DFT results

Sb2RuFeO6 (C2/m) / PBEsol / atomic volume: 12.1 A^3/atom
Chevrel phase Mo₆CaS₈ / PBEsol / atomic volume: 17.8 A^3/atom
rock salt CsCl / r2SCAN / atomic volume: 42.9 A^3/atom; vs experiment: volume 43.24 Å³/atom (diffraction)
rhombohedral CuSbS₂ (#160) / r2SCAN / atomic volume: 21.9 A^3/atom; vs experiment: CuSbS2 (Pnma): volume 20.70 Å³/atom (diffraction)
orthorhombic tantalum vanadium carbide Ta₂VC₃ (#71), +1.2% biaxial strain in the (001) plane / MACE-MPA-0 (machine-learned potential) / atomic volume: 10.7 A^3/atom
cubic SrRuO3 (Pm-3m) / PBE / atomic volume: 12.6 A^3/atom; vs experiment: SrRuO3 (Pnma): volume 12.08 Å³/atom (diffraction)
orthorhombic cadmium zinc sulfide CdZn₂S₃ (#44) / PET-OMat-S+D3(BJ) (machine-learned potential) / atomic volume: 21.2 A^3/atom
cubic tin oxide SnO₂ (#198) / MACE-MPA-0 (machine-learned potential) / atomic volume: 23.4 A^3/atom; vs experiment: SnO2 (P42/mnm): volume 11.91 Å³/atom (diffraction)
titanium nitride TiN / PBEsol / atomic volume: 9.3 A^3/atom; vs experiment: volume 9.49 Å³/atom (diffraction)
tetragonal Hf₅C₂N₃ (#139) / MACE-MPA-0 (machine-learned potential) / atomic volume: 12.0 A^3/atom
tetragonal cesium lead iodide CsPbI₃ (#127), -3% biaxial strain in the (001) plane / vdW-DF2 / atomic volume: 50.2 A^3/atom; vs experiment: unstrained CsPbI3 (Pnma): volume 44.51 Å³/atom (295 K, diffraction)
monoclinic Cd₂Sc₂InGaO₈ (#12) / PET-OMat-S (machine-learned potential) / atomic volume: 13.3 A^3/atom
trigonal cobalt nickel silicide CoNi₂Si₆ (#164) / SevenNet-l3i5 (machine-learned potential) / atomic volume: 13.1 A^3/atom
rhombohedral Cs₆OBr₄ (#167) / PET-MAD-S 1.6 (machine-learned potential) / atomic volume: 43.2 A^3/atom
tetragonal Ge₂CO₂ (#119), +0.5% biaxial strain in the (001) plane / LDA / atomic volume: 11.4 A^3/atom
Nb2WCN2 (Pm) / r2SCAN / atomic volume: 11.4 A^3/atom